## 3R-MoTe2 in R3m
rVV10 results
energy of formation: -0.2 eV/atom
observed: MoTe2 (P21/m): formation enthalpy -84 kJ/mol (powder, 298.15 K, quoted from O'Hare and Hope)

## cubic AlSb (110), 6.6 Å slab
r²SCAN results
electron affinity: 4.9 eV
observed: electron affinity 3.65 eV (single crystal, (110) face, photoelectric threshold minus gap)

## Ag in Fm-3m
CHGNet 0.3.0 (machine-learned potential) results
volume: 18 Å³/atom
observed: volume 16.87 Å³/atom (diffraction)

## ordered In<sub>0.5</sub>Al<sub>0.5</sub>P in P-4m2, No. 115
HSE results
computed widest gap near the Fermi level: 2.301 eV
computed gap between filled and empty levels: 2.301 eV
observed: In0.5Al0.5P (alloy, F-43m): smallest direct gap 2.69 eV (film, 5 K)

## BaAg<sub>2</sub>SnSe<sub>4</sub> (001) in I222, No. 23, 8.6 Å slab
HSE06@PBE results
ionization energy: 5.8 eV

## wurtzite ZnS in P63mc, (11-20) surface, 5.8 Å film
PW91+U results
remark: doubtful: it includes the strain energy of another functional's geometry
surface energy: 0.5 J/m2

## CuSnO2 in P4/nmm
SevenNet-l3i5 (machine-learned potential) results
energy of formation: -0.9 eV/atom

## ordered Ta<sub>0.25</sub>Nb<sub>0.75</sub>P in C2, No. 5
WC results
remark: doubtful: it includes the strain energy of another functional's geometry
energy of mixing from NbP and TaP in the I41md structure: -0.551 meV/atom

## NaCdO<sub>2</sub> in R-3m, No. 166, Mn<sub>Cd</sub>, doped with 25% manganese
GGA-PBEsol results
net spin moment of the cell: 1.015 μB
largest spin moment on one atom: 2.265 μB

## Li2MoO6Ti in R3, point defect Zn(Li) (6-fold site), doped with 25% zinc
GGA-PBE results
lattice constant a: 5.121 Å
lattice constant c: 13.75 Å
mean distance from the doped site to its 6 nearest neighbours: 2.147 Å
change in volume per atom: 0.511 %

## SnMoS<sub>4</sub> in P-6m2, No. 187
LDA results
computed gap between filled and empty levels: 0.043 eV

## β-Sn (100), 11.6 Å slab
WC results
computed band gap: 0.0 eV
observed: bulk Sn (I41/amd): band gap 0 eV (a metal, no gap)

## InBPAs in P3m1, No. 156
PET-MAD-S 1.6 (machine-learned potential) results
elastic constant C44: 40.39 GPa
Poisson's ratio (Hill average): 0.259
Vickers hardness (empirical estimate): 7.239 GPa
longitudinal speed of sound in a polycrystal: 5.447 km/s
transverse speed of sound in a polycrystal: 3.106 km/s
elastic Debye temperature: 382.9 K

## HfSnO<sub>4</sub> (010) in Pnc2, No. 30, 4.9 Å slab
vdW-DF-C09 results
electron affinity: 5.4 eV

## c-BN, Zn substituting for B, 1 in 27
GGA-PBE results
lattice constant a: 3.663 Å
mean distance from the doped site to its 4 nearest neighbours: 1.824 Å
change in volume per atom: 3.116 %

## Cs2SiF6 in Fm-3m, Sb substituting for Si, 1 in 4
r²SCAN results
remark: doubtful
substitution energy: 6.4 eV

## Pd2Pt4Ge3 in Amm2
GGA-PBEsol results
density of states within about 0.4 eV of the Fermi level: 0.227 states/eV per atom

## MgCdZnO3 in Cm
r²SCAN results
lattice constant a: 12.34 Å
lattice constant b: 3.341 Å
lattice constant c: 7.998 Å
β of the conventional cell: 105.0 °

## CuMnSb in I-4m2, No. 119, Sn<sub>Sb</sub>, sublattice concentration 1/8
PET-OMat-S (machine-learned potential) results
remark: doubtful
substitution energy: -0.2 eV

## ordered Zr<sub>0.5</sub>Ti<sub>0.5</sub>O<sub>2</sub> (010) in P2<sub>1</sub>2<sub>1</sub>2, No. 18, 5.1 Å slab
PET-OMat-S (machine-learned potential) results
surface energy: 0.9 J/m2

## ordered GaSe<sub>0.5</sub>S<sub>0.5</sub> (100) in Pmn2<sub>1</sub>, No. 31, 9.3 Å slab
PBEsol+D3(BJ) results
electron affinity: 4.1 eV

## WGeSi in I4mm, No. 107
MACE-MPA-0 (machine-learned potential) results
shear modulus (Hill average): 149.7 GPa
Young's modulus (Hill average): 364.1 GPa
elastic constant C11: 388.1 GPa
elastic constant C12: 154.4 GPa
elastic constant C13: 107.2 GPa
elastic constant C33: 409.3 GPa

## CaBi2 in Cmcm, (001) surface, 6.8 Å film
PBEsol+D3(BJ) results
remark: doubtful: it includes the strain energy of another functional's geometry
surface energy: 1.1 J/m2

## Nb<sub>2</sub>CS<sub>2</sub>, P<sub>S</sub> in a sheet, doped with 7.14% phosphorus
LDA results
density of states within about 0.4 eV of the Fermi level: 0.294 states/eV per atom